Calculated properties

## wurtzite BP (P6_3mc, No. 186), pressurized to 2.5 GPa
DFT-r2SCAN results
lowest optical-branch frequency at the BZ center (negative for an imaginary mode): 223.5 cm⁻¹
⟨ε_∞⟩: 8.673
measured: BP (F-43m) at ambient pressure: electronic permittivity 7.8 (300 K)

## 2H-CuAlO2 (P63/mmc)
SevenNet-0 (machine-learned potential) results
E_f: -2.11 eV/atom

## rhombohedral ordered CdSe0.2Te0.8 (R3m, No. 160), -3.6% biaxial strain in (0001), no Poisson relaxation
optB88-vdW results
hole effective mass (harmonic mean over directions): 0.152 m0

## Au, pressurized to 4 GPa
DFT-PBE results
mean atomic volume: 17.4 Å3/atom
measured: Au (Fm-3m) at ambient pressure: volume 16.96 Å³/atom (diffraction)

## rocksalt VC
DFT-r2SCAN results
mean atomic volume: 9.0 Å3/atom
measured: volume 9.14 Å³/atom (diffraction)

## Ba2Mn2Sb2O (P63/mmc), -1.5% uniaxial strain along [0001]
DFT-PBE results
magnetic moment per atom: 1.39 Bohr magnetons per atom

## trigonal YLuO3 (P3m1, No. 156)
DFT-PBE results
mean atomic volume: 13.4 Å3/atom

## rhombohedral ordered PbS0.5Se0.5 (R-3m, No. 166)
DFT (LDA) results
stiffness matrix element C44: 55.33 GPa
Poisson's ratio ν_H in the Hill approximation: 0.260
longitudinal wave speed c_L in a polycrystal: 3.593 km s⁻¹
v_t (polycrystal): 2.048 km s⁻¹
Debye temperature from elastic constants: 229.4 K

## beta-quartz SiO2, under uniaxial strain of +1.5% in the [1-100] direction, other dimensions fixed
PET-OMat-S (machine-learned potential) results
strain-induced change in total energy: 1.963 meV atom⁻¹
applied uniaxial stress (σ > 0 for tension): 2.962 GPa

## rhombohedral AgLi5AlSn (R3m, No. 160)
PET-OMat-S (machine-learned potential) results
lowest optical-branch frequency at the BZ center (negative for an imaginary mode): 96.75 cm⁻¹

## NaCl-type ErS, +2.4% [001] uniaxial strain
WC results
remark: not the ground state
magnetic moment per atom: 1.10 Bohr magnetons per atom

## cubic TbH2 (Fm-3m, No. 225), -2.25% (111) biaxial strain
DFT-PBEsol results
remark: not the ground state
magnetic moment per atom: 1.98 Bohr magnetons per atom